Calculated properties

1. Pt4O4SeS3 [P3m1], 2D slab, 2-layer: PBE calculated band gap 0.00 eV
2. HfO2 [Pbca], (001) surface, d_slab = 10.1 Å: PBEsol calculated band gap 3.35 eV [observed: bulk HfO2 (P21/c): band gap = 5.9 eV]
3. LiSrSbS3 [P21/c], (001) surface, d_slab = 12.1 Å: HSE06@PBE calculated band gap 2.55 eV
4. γ-InSe, 2D slab, 2-layer: PBE0@PBE calculated band gap 2.23 eV [observed: InSe (layered, R3m): band gap = 1.25 eV (few layers, 300 K, photocurrent spectroscopy)]